Simulation summary

| Formula | Space group | System | expt. | Functional | Remark | Volume per atom [Å³ per atom] |
|---|---|---|---|---|---|---|
| Zr3V2Ge3 | P63/mcm | - | - | DFT (PBE) | - | 17.4 |
| L21 TiCo2Mn | - | - | - | r2SCAN meta-GGA | doubtful | 12.5 |
| Nb5Al2C3 | R-3m | - | - | DFT (PBEsol) | - | 13.6 |
| ordered W0.25Mo0.75Te2 | Imm2 | -2.4% axial strain in the [010] direction | - | rev-vdW-DF2 | - | 24.9 |
| VRhO3 | R3c | - | - | PBE+U | - | 10.8 |
| Cs4Cr2O5 | C2/c | - | - | PBE+U | - | 23.9 |
| TaMoSe4 | P-6m2 | (0001) plane strained biaxially by +3% | - | PBE+D3(BJ) | - | 21.1 |
| In2CoNiBi2 | R3m | +2.25% axial strain in the [0001] direction | - | DFT (PBEsol) | - | 21.1 |
| 3C-SiC | F-43m | (001) plane strained biaxially by +1% | unstrained SiC (F-43m): volume 10.35 Å³/atom (diffraction) | PBE+D3(BJ) | - | 10.5 |
| HfSnS4 | P-4m2 | - | - | DFT (PBEsol) | - | 21.0 |
| Si | Ia-3 | (001) plane strained biaxially by +1% | unstrained Si (Ia-3): volume 18.26 Å³/atom (diffraction) | EDIP (force field) | - | 18.8 |
| Li8HfO6 | R-3 | under 12 GPa | - | DFT (PBEsol) | - | 7.9 |